First-principles data

Cl<sub>2</sub>GeY<sub>2</sub> in P-3m1, No. 164 / HSE06 / calculated least direct gap 0.98 eV
CdHgTe<sub>2</sub> in Ibam, No. 72 / r2SCAN+rVV10 / calculated least direct gap 1.55 eV
Cu<sub>3</sub>O<sub>4</sub>V in I-42m, No. 121 / HSE06 / calculated least direct gap 2.00 eV; vs lab value: optical gap 1.17 eV (roughly, at an unstated temperature, by diffuse reflectance, on a powder)
Ge<sub>5</sub>Li<sub>4</sub>O<sub>12</sub> in I2<sub>1</sub>2<sub>1</sub>2<sub>1</sub>, No. 24 / r2SCAN / calculated least direct gap 3.46 eV
ilmenite-type CuO<sub>3</sub>V in R-3, No. 148 / r2SCAN / calculated least direct gap 0.75 eV
F<sub>5</sub>SnTl in P4/m, No. 83 / HSE06 / calculated least direct gap 5.63 eV
K<sub>4</sub>Se<sub>4</sub>Zr in P-43m, No. 215 / HSE06 / calculated least direct gap 3.66 eV
(NO2)H4F5 in I-4 / HSE06 / calculated least direct gap 6.07 eV
KLuPo<sub>3</sub>Zn in Cmcm, No. 63 / HSE06 / calculated least direct gap 1.50 eV
KZnPS4 in I-4 / HSE06 / calculated least direct gap 3.71 eV
CsO<sub>3</sub>V in Pbcm, No. 57 / HSE06 / calculated least direct gap 4.73 eV
AgTe<sub>2</sub>Tm in P3m1, No. 156 / HSE06 (remark: 4f levels left out) / calculated least direct gap 2.56 eV
I<sub>3</sub>O<sub>6</sub>RbTl<sub>2</sub> in Cm, No. 8 / HSE06 / calculated least direct gap 3.69 eV
ClSeTl<sub>3</sub> in P3m1, No. 156 / r2SCAN+rVV10 / calculated least direct gap 0.75 eV
LiZnVO4 in P21 / r2SCAN / calculated least direct gap 3.83 eV
LiNa<sub>2</sub>P in F-43m, No. 216 / r2SCAN / calculated least direct gap 2.01 eV